Simulation summary

AlGaTe3 (space group Cmc21, No. 36) was studied in r2SCAN+D3(BJ), where its density equals 5.443 g/cm³, its mean distance to the nearest neighbour equals 2.631 Å, its lattice constant a equals 4.106 Å, its lattice constant b equals 21.20 Å, its lattice constant c equals 6.722 Å and its mean distance from the Al site to its 6 nearest neighbours equals 2.818 Å. Within HSE06, Pb2HfO4 (space group P42/mbc) (on the lattice of Sn2HfO4) is found to have a theoretical band gap of 3.07 eV. Within MACE-MPA-0 (machine-learned potential), W4Rh (space group I4/mmm, No. 139) is found to have an energy of formation of 0.14 eV per atom. Sr2HfSe4 (space group I4/mmm, No. 139) was studied in MACE-MPA-0 (machine-learned potential) (remark: without LO-TO splitting), where its top optical phonon equals 234 cm⁻¹. Within PBEsol, NbV3Ni2 (space group Fmm2, No. 42) is found to have a bulk modulus of 212 GPa. K2Ta2SeS3 (space group P3m1) was studied in PBEsol, where its energy of formation equals -1.17 eV per atom. W2RuCu (space group Cmmm, No. 65) (at the lattice parameters of W2RuPt) was studied in rSCAN, where its density of states within about 0.2 eV of the Fermi level equals 0.602 states/eV per atom. AgZrRuRh (space group F-43m, No. 216) (at the lattice parameters of MgZrRuRh) was studied in HSEsol, where its theoretical band gap equals 0.00 eV. In the lab, CuIn0.5Ga0.5Te2 (alloy, I-42d) shows a band gap of 1.27 eV (film, optical absorption). ordered CuIn0.5Ga0.5Te2 (space group I-42m, No. 121) was studied in r2SCANh, where its theoretical band gap equals 0.78 eV. Within r2SCAN, RbAg2AuS2 (space group C2/m, No. 12) is found to have a theoretical band gap of 1.97 eV. Within PET-OMat-S (machine-learned potential), Mo2BSi (space group P63/mmc, No. 194) is found to have an elastic constant C44 of 194.5 GPa, a Poisson's ratio (Hill average) of 0.252, a longitudinal speed of sound in a polycrystal of 7.373 km/s, a transverse speed of sound in a polycrystal of 4.246 km/s and an elastic Debye temperature of 594.6 K. Within PET-MAD-S 1.6 (machine-learned potential), PbHg4Te3Se2 (space group C2/m) is found to have a bulk modulus of 50 GPa. ordered Hg0.25Zn0.75S (space group Amm2, No. 38) was studied in PBEsol (remark: without LO-TO splitting), where its top optical phonon equals 331 cm⁻¹. Within PET-OMAD-S (machine-learned potential), Zr2CuB2 (space group Cmmm, No. 65) (remark: without LO-TO splitting) is found to have a top optical phonon of 804 cm⁻¹. K3Zn2F7 (space group I4/mmm, No. 139) (under biaxial strain of +2.4% in the (100) plane) was studied in PBEsol (remark: without LO-TO splitting), where its top optical phonon equals 443 cm⁻¹. ordered Mg0.75Hg0.25S0.75Te0.25 (space group Pmm2, No. 25) was studied in r2SCAN, where its hole mass (harmonic mean over directions) equals 0.515 m_e. Within PET-OMAD-S (machine-learned potential), ordered In0.5Ga0.25Al0.25P (space group Amm2, No. 38) is found to have a volume of 22.7 Å³ per atom. Within r2SCAN+D3(BJ), SiSbTe3 (space group R-3, No. 148) is found to have a mean electron mass of 0.14 electron masses. Within HISS, ScHfZnCd (space group P4mm, No. 99) is found to have a theoretical band gap of 0.00 eV. Zr2ZnN (space group C2/m, No. 12) was studied in PET-OMat-S (machine-learned potential), where its highest zone-centre vibration of the computed cell equals 507.1 cm⁻¹. Within r2SCAN, Mo2RuAl3 (space group P63/mmc, No. 194) is found to have a volume of 14.4 Å³ per atom. Within r2SCAN, YScGeO5 (space group C2/c, No. 15) is found to have a density of 4.705 g/cm³, a mean distance to the nearest neighbour of 1.858 Å, a lattice constant a of 6.730 Å, a lattice constant b of 9.060 Å, a lattice constant c of 7.178 Å and a β of the conventional cell of 112.5 °. Within HSE06, Hg3STe2 (space group Imm2) is found to have a theoretical band gap of 0.00 eV. Within PET-OMat-S (machine-learned potential), Sc3N2 (space group R-3m, No. 166) is found to have a volume of 14.4 Å³ per atom. Within PBEsol, ordered SrNiRuSi1.5Ge0.5 (space group C2, No. 5) (under biaxial strain of -0.75% in the (001) plane) is found to have a volume of 16.9 Å³ per atom. Within LDA, Mo2P3 (space group P-6m2) (+2.25% biaxial strain in the (0001) plane) is found to have a density of states within about 0.2 eV of the Fermi level of 0.206 states/eV per atom, an energy relative to the unstrained cell of 12.34 meV/atom and a mean in-plane stress, positive in tension of 5.808 GPa. Within PBEsol, Ga2Al3P5 (space group Cm) is found to have a mean distance from the P site to its 4 nearest neighbours of 2.364 Å. Within HSE06, Mg2Os2P (space group P4/mbm) is found to have a volume of 15.9 Å³ per atom. Within PBEsol, IrPdO4 (space group Cmmm) (+1.5% biaxial strain in the (001) plane) (remark: doubtful; without LO-TO splitting) is found to have a top optical phonon of 695 cm⁻¹. Within LDA, NiAlP (space group F-43m, No. 216) (remark: without LO-TO splitting) is found to have a top optical phonon of 318 cm⁻¹. Within HSE06, ordered Zr0.5Ti0.5Au4 (space group P4/m, No. 83) (remark: without LO-TO splitting) is found to have a top optical phonon of 207 cm⁻¹. Ti3MoRu2 (space group P4/mmm) was studied in r2SCAN, where its resistivity from phonons at 300 K (in the basal plane) equals 12.63 μΩ cm, its resistivity from phonons at 300 K (along c) equals 17.91 μΩ cm, its electron-phonon coupling constant λ equals 0.427 and its electrons' mean free path at 300 K equals 8.241 nm.